First-principles data

LDA predicts that Ti2CrIr2NiGa2 (space group P-4m2, #115) has a V/N of 13.1 A^3/atom.
r²SCAN+rVV10 predicts that ScCoBC (space group Pm) (Pm order with 100% unlike pairs) has a V/N of 10.9 A^3/atom.
PET-OMat-S (machine-learned potential) gives Ru3Ni5 (space group Cmmm, #65) a V/N of 12.0 A^3/atom.
PET-OMAD-S (machine-learned potential) gives SrCu6As2 (space group P4/mmm, #123) a V/N of 15.5 A^3/atom.
PET-OMat-S (machine-learned potential) predicts that Pd5AuSn3 (space group P63/mcm) (at 2.5 GPa) has a V/N of 17.3 A^3/atom.
SCAN gives beta-beryllium oxide (+3% biaxial strain parallel to (100)) a V/N of 7.4 A^3/atom. Experimentally, unstrained BeO (P42/mnm) has a volume of 6.97 Å³/atom (diffraction).
mBEEF gives gamma-manganese sulfide (remark: not the ground state) a V/N of 22.5 A^3/atom. As measured, MnS (F-43m) has a volume of 21.95 Å³/atom (diffraction).
r²SCAN+rVV10 predicts that C5H5Br2N (space group Pca21) (at 4.5 GPa) has a V/N of 10.8 A^3/atom. In the lab, C5H5Br2N (Pca21) at ambient pressure shows a volume of 13.58 Å³/atom (297 K, diffraction).
r2SCAN predicts that Ti2NbMn3 (space group P4/mmm, #123) has a V/N of 13.4 A^3/atom.
rev-vdW-DF2 predicts that Ga2TeS (space group P-3m1, #164) (uniaxial strain ∥ [1-100]: +0.8%) has a V/N of 26.3 A^3/atom.
r²SCAN-L predicts that NbAg8 (space group I4/mmm, #139) has a V/N of 17.8 A^3/atom.
r2SCAN predicts that TiPt2Al5 (space group I4/mmm, #139) has a V/N of 15.1 A^3/atom.